Simulation summary

## tetragonal ScCoGa5 in P4/mmm
r²SCAN results
density of states N(E) averaged over approximately E_F ± 0.2 eV: 0.269 states/eV per atom

## hexagonal mercurous fluoride in P6_3mc
r²SCAN+D3(BJ) results
density of states N(E) averaged over approximately E_F ± 0.2 eV: 0.265 states/eV per atom
average electron speed at the Fermi level: 7.232 10⁵ m/s
energy relative to the I4/mmm phase: 350.0 meV atom⁻¹

## Nb3P2 in P4/mbm, on the lattice of Nb3B2
OFR2 results
density of states N(E) averaged over approximately E_F ± 0.2 eV: 0.527 states/eV per atom

## hexagonal Ni3Au in P6_3/mmc
PBEsol results
density of states N(E) averaged over approximately E_F ± 0.2 eV: 1.821 states/eV per atom
spin polarization around the Fermi energy: -76.66 %
G_H: 58.38 GPa
VRH Young's modulus: 160.2 GPa
c11: 297.3 GPa
c12: 181.2 GPa

## tetragonal Mn2Au3Al in P4mm
PBEsol results
density of states N(E) averaged over approximately E_F ± 0.2 eV: 0.577 states/eV per atom
spin polarization around the Fermi energy: -47.10 %
highest spin moment of any atom: 3.778 Bohr magnetons

## tetragonal UMn2Ge2 in I4/mmm
HISS results
density of states N(E) averaged over approximately E_F ± 0.2 eV: 0.259 states/eV per atom
spin polarization around the Fermi energy: -8.41 %
highest spin moment of any atom: 4.215 Bohr magnetons

## tetragonal Y2OsPt3Si4 in P-4m2, +1.2% biaxial strain in the (001) plane
PBEsol results
density of states N(E) averaged over approximately E_F ± 0.2 eV: 0.315 states/eV per atom
E_strained − E_unstrained: 3.951 meV atom⁻¹
average in-plane stress (tensile positive): 3.150 GPa

## tetragonal CaCuFeGe2 in I-4m2, +2.4% biaxial strain in the (001) plane
PBEsol+SOC results
remark: not the ground state
density of states N(E) averaged over approximately E_F ± 0.2 eV: 0.656 states/eV per atom
highest spin moment of any atom: 2.120 Bohr magnetons
maximum on-site orbital magnetic moment (absolute value): 0.074 Bohr magnetons

## monoclinic Fe2Au6Ni in C2/m
PBEsol results
density of states N(E) averaged over approximately E_F ± 0.2 eV: 0.802 states/eV per atom
spin polarization around the Fermi energy: -61.72 %
highest spin moment of any atom: 3.057 Bohr magnetons

## Ti2Ta2Nb2C3 in C2/m, +0.75% uniaxial strain along [100]
TASK results
density of states N(E) averaged over approximately E_F ± 0.2 eV: 0.463 states/eV per atom

## trigonal RuCo6Ag3 in P3m1
HSE06 results
density of states N(E) averaged over approximately E_F ± 0.2 eV: 0.317 states/eV per atom
spin polarization around the Fermi energy: -26.11 %
highest spin moment of any atom: 2.346 Bohr magnetons

## orthorhombic CuAg5 in Cmmm, +1.5% biaxial strain in the (001) plane
r²SCAN results
remark: doubtful: the k-mesh, or the interpolation on it, may be too coarse
density of states N(E) averaged over approximately E_F ± 0.2 eV: 0.273 states/eV per atom

## orthorhombic Co6RuNi in Pmm2
r²SCAN results
density of states N(E) averaged over approximately E_F ± 0.2 eV: 0.864 states/eV per atom
spin polarization around the Fermi energy: -54.20 %
highest spin moment of any atom: 1.915 Bohr magnetons

## gamma-iron disilicide, +1.5% biaxial strain in the (111) plane, other dimensions held
WC results
density of states N(E) averaged over approximately E_F ± 0.2 eV: 0.886 states/eV per atom
average electron speed at the Fermi level: 3.991 10⁵ m/s

## monoclinic ScRe5 in C2/m
HSE06 results
density of states N(E) averaged over approximately E_F ± 0.2 eV: 0.589 states/eV per atom

## hexagonal GaB2 in P6/mmm
AM05 results
density of states N(E) averaged over approximately E_F ± 0.2 eV: 0.156 states/eV per atom
average electron speed at the Fermi level: 15.82 10⁵ m/s

## rhombohedral Sc2AsS in R-3m
PBEsol results
density of states N(E) averaged over approximately E_F ± 0.2 eV: 0.372 states/eV per atom
average electron speed at the Fermi level: 6.224 10⁵ m/s

## hexagonal Ti5Mo in P6/mmm
PBEsol results
density of states N(E) averaged over approximately E_F ± 0.2 eV: 1.134 states/eV per atom

## monoclinic MoSnSSe3 in Cm
HSE06 results
density of states N(E) averaged over approximately E_F ± 0.2 eV: 0.183 states/eV per atom

## TmMg3 in Pm-3m
HSE06 results
remark: doubtful: the run may have ended in a false, metastable or unconverged electronic or spin state
density of states N(E) averaged over approximately E_F ± 0.2 eV: 2.322 states/eV per atom
spin polarization around the Fermi energy: -74.19 %
highest spin moment of any atom: 1.592 Bohr magnetons

## monoclinic Fe3Pt in P2/m, on the lattice of Fe3Ni
PBEsol results
density of states N(E) averaged over approximately E_F ± 0.2 eV: 1.031 states/eV per atom
average electron speed at the Fermi level: 3.165 10⁵ m/s
spin polarization around the Fermi energy: -8.71 %
highest spin moment of any atom: 2.400 Bohr magnetons
expt.: unstrained Fe3Pt (Pm-3m): ordered moment 2.7 μB (for Fe)

## tetragonal La2Ir4GaSn3 in P-4m2
vdW-DF-C09 results
density of states N(E) averaged over approximately E_F ± 0.2 eV: 0.675 states/eV per atom

## tetragonal Ta4Os in I4/m
rev-vdW-DF2 results
density of states N(E) averaged over approximately E_F ± 0.2 eV: 0.593 states/eV per atom

## Zr4Ir2Co in R-3m, at 4 GPa
optPBE-vdW results
density of states N(E) averaged over approximately E_F ± 0.2 eV: 0.727 states/eV per atom
spin polarization around the Fermi energy: 21.59 %
highest spin moment of any atom: 0.932 Bohr magnetons